B6Co21Ga2 (Fm-3m, #225) by PBE => magnetic moment per atom 0.72 μB per atom
Fe4Ni5Pt (P2/m, #10) by PBEsol => electronic density of states near the Fermi level (within about 0.2 eV) 0.782 states/eV per atom, spin polarization near EF -48.01 %, highest spin magnetic moment among all atomic sites 2.720 μ_B
GaTe, sheet by PBEsol => calculated band gap 1.39 eV
GeN4Si2 (Cc, #9), +2% (001) biaxial strain, out-of-plane dimension fixed by GFN1-xTB (tight binding) => energy relative to the unstrained structure 11.40 meV per atom, average in-plane stress (tensile positive) 8.039 GPa
AlInO3 (R-3, #148) by PBEsol => lowest optical phonon frequency at Γ (imaginary shown as negative) 143.2 1/cm, mean high-frequency relative permittivity 4.133, zero-frequency electronic refractive index (directional average) 2.033, refractive index difference ne − no 0.020
ordered Zr0.5Ti0.5O2 (P2_1/m, #11) by PW91 (remark: doubtful: it includes the strain energy of another functional's geometry) => enthalpy of formation -3.23 eV/atom [measured: ZrTiO4 (Pbcn): formation enthalpy = -2024.1 kJ/mol (298 K)]
C2SiTi (P3m1, #156), P3m1 atomic arrangement with 25% mixed pairs by PBEsol => ρ_calc 3.586 g cm⁻³, avg. NN distance rNN 1.932 Å, cell parameter a 3.187 Å, unit-cell parameter c 21.05 Å
Al2GaN4Y (P-42m, #111), shear strain of +5.4% between the [110] and [001] directions by PBEsol => calculated band gap 1.76 eV
SrZrC4 (C2/m) by PET-OMat-S (machine-learned potential) => lowest optical phonon frequency at Γ (imaginary shown as negative) 96.91 1/cm
AgAl5Ti2 (P2, #3) by r²SCAN => electronic density of states near the Fermi level (within about 0.2 eV) 0.583 states/eV per atom
Cd3HgTe6Zn2 (P3m1, #156) by PBE => ρ_calc 5.811 g cm⁻³, avg. NN distance rNN 2.778 Å, cell parameter a 4.572 Å, unit-cell parameter c 22.64 Å, average Te-site bond length (4 nearest neighbors) 2.812 Å
ε-elemental iron by PBEsol => electronic density of states near the Fermi level (within about 0.2 eV) 1.204 states/eV per atom, avg. Fermi velocity vF 3.755 10⁵ m/s, VRH shear modulus G 201.6 GPa, Young's modulus E in the Hill approximation 501.0 GPa, elastic constant C11 596.3 GPa, elastic constant C12 197.2 GPa [measured: Fe (Im-3m): shear modulus = 81 GPa (298 K), Young's modulus = 197 GPa (refined iron)]
ordered Al0.4Ga0.6N (R3m, #160) by HSE06+D4 => calculated band gap 3.61 eV [measured: Al0.4Ga0.6N (alloy, wurtzite, P63mc): band gap = 4.22 eV (film, 295 K, optical transmission)]
Mg2TlZn (F-43m, #216) by PET-MAD-S 1.6 (machine-learned potential) (remark: without LO-TO splitting) => maximum zone-center phonon frequency (no LO-TO splitting) 212 1/cm
B2 MgLa (Pm-3m), -3% biaxial strain in the (001) plane by PET-OMAD-S (machine-learned potential) => lowest optical phonon frequency at Γ (imaginary shown as negative) 190.0 1/cm
ReS3SeW (P3m1, #156) by LDA => electronic density of states near the Fermi level (within about 0.2 eV) 0.593 states/eV per atom, highest spin magnetic moment among all atomic sites 0.000 μ_B
Al4AsGa2PSb4 (P3m1, #156) by PBE => cell parameter a 4.259 Å, unit-cell parameter c 20.89 Å, ρ_calc 4.251 g cm⁻³, avg. NN distance rNN 2.562 Å
ordered Ge0.25Si0.75 (R3m, #160), ε_biax = -1% in the (0001) plane by PBEsol (remark: without LO-TO splitting) => maximum zone-center phonon frequency (no LO-TO splitting) 501 1/cm [measured: Ge0.25Si0.75 (diamond-type random alloy, Fd-3m): highest zone-centre phonon = 502 cm⁻¹ (film, 300 K, Raman scattering)]
GaAlN2 (P3m1), at 20 GPa by HSE06@PBE => calculated direct band gap 5.115 eV
α-cristobalite germanium oxide, ε_biax = -0.8% in the (001) plane by PBE => lattice strain Δd/d0 of the (001) planes 0.431 %
BiGeSbTe4 (I-4m2, #119), under 1 GPa pressure by r²SCAN => calculated band gap 0.00 eV [measured: BiGeSbTe4 (trigonal, R-3m) at ambient pressure: band gap = 0.2 eV]
MoRu (R-3m), on the lattice of TaRu by PBE => electronic density of states near the Fermi level (within about 0.2 eV) 1.239 states/eV per atom, avg. Fermi velocity vF 4.981 10⁵ m/s
Sc2AlGaAs4 (P4/mmm) by PET-MAD-S 1.6 (machine-learned potential) => bulk modulus K 82 GPa
cubic barium titanium oxide by PBEsol => calculated direct band gap 1.872 eV [measured: band gap = 3.41 eV (thermal gap from high-temperature equilibrium conductivity (above 600 C), conductivity minimum vs PO2)]